## CeNi9Si4 [I4/mcm, #140], compare: elements
RPBE results
GGA-RPBE atomic volume: 12.79 A^3/atom
E_form (GGA-RPBE): -0.559 eV/atom
highest RPBE on-site magnetic moment: 0.00 Bohr magnetons
measured: volume 12.59 Å³/atom (diffraction)

## UNS [P4/nmm, #129], compare: unasked
RPBE results
GGA-RPBE atomic volume: 16.04 A^3/atom
E_form (GGA-RPBE): -1.333 eV/atom
highest RPBE on-site magnetic moment: 0.92 Bohr magnetons

## Ni3Pb2Se2 shandite, compare: mixture
RPBE results
GGA-RPBE atomic volume: 20.36 A^3/atom
E_form (GGA-RPBE): -0.203 eV/atom
highest RPBE on-site magnetic moment: 0.00 Bohr magnetons
measured: volume 18.59 Å³/atom (diffraction)

## RbScSiO4 [I-4, #82], compare: mixture
RPBE results
GGA-RPBE atomic volume: 20.36 A^3/atom
E_form (GGA-RPBE): -2.762 eV/atom

## Sc2Ir5AlB2 [P4/mbm, #127], compare: elements
RPBE results
GGA-RPBE atomic volume: 13.69 A^3/atom
E_form (GGA-RPBE): -0.899 eV/atom

## AgSbCl [P-3m1], compare: mixture
RPBE results
GGA-RPBE atomic volume: 35.38 A^3/atom
E_form (GGA-RPBE): -0.344 eV/atom

## LiFeSi2O6 [P2_1, #4], compare: structure
RPBE results
GGA-RPBE atomic volume: 27.77 A^3/atom
E_form (GGA-RPBE): -2.149 eV/atom
highest RPBE on-site magnetic moment: 3.60 Bohr magnetons
measured: LiFeSi2O6 (C2/c): volume 10.39 Å³/atom (diffraction)

## La3Au3Sb4 [I-43d, #220], compare: elements
RPBE results
GGA-RPBE atomic volume: 27.58 A^3/atom
E_form (GGA-RPBE): -0.946 eV/atom